DFT results

Experimentally, unstrained NiGe (Pnma) has a volume of 13.40 Å³/atom (diffraction). We ran PET-OMat-S (machine-learned potential) on MnP-type NiGe (-1.5% uniaxial strain along [100]) and found that its V/N is 13.6 A^3/atom.
When TaNiAl2 (I-4m2) is calculated with EAM (force field) (remark: doubtful: it relaxed to a cell whose proportions differ from the given one's by over 8%), the V/N is 15.2 A^3/atom.
We ran rigid-ion Morse (force field) on ordered Ge₀.₅Si₀.₅O₂ (Imm2, no. 44) and found that its V/N is 19.6 A^3/atom.
We ran DFT (PBE) on Sn₃CaSr₂O₉ (P4/mmm, no. 123) (at 4.5 GPa) and found that its V/N is 13.6 A^3/atom.
We ran SevenNet-0 (machine-learned potential) on Pb2HfTiO6 (Pmm2) and found that its V/N is 14.0 A^3/atom.
When Zn₂Cd₂S₃Se (P3m1, no. 156) (+1% uniaxial strain along [0001]) is calculated with MACE-MPA-0 (machine-learned potential), the V/N is 24.2 A^3/atom.
We ran DFT (r2SCAN) on Si₅C₃ (Pm, no. 6) (+1% uniaxial strain along [100]) and found that its V/N is 12.8 A^3/atom.
When Be₄MgSSe₄ (Imm2, no. 44) is calculated with PET-MAD-S 1.6 (machine-learned potential), the V/N is 18.2 A^3/atom.
We ran DFT (PBEsol) on MoW₆ (Fmmm, no. 69) (+2% biaxial strain in the (010) plane) and found that its V/N is 16.0 A^3/atom.
When Cd₆Se₅Te (Cm, no. 8) (+1.5% biaxial strain in the (010) plane) is calculated with DFT (PBEsol), the V/N is 29.6 A^3/atom.
We ran DFT (PBEsol) on BiYLi₂S₄ (C2/m, no. 12) and found that its V/N is 20.2 A^3/atom.
When unstrained NbSi2 (P6222) is measured, the volume is 14.60 Å³/atom (diffraction). When hexagonal NbSi₂ (+1.5% uniaxial strain along [1-100]) is calculated with DFT (PBEsol), the V/N is 14.5 A^3/atom.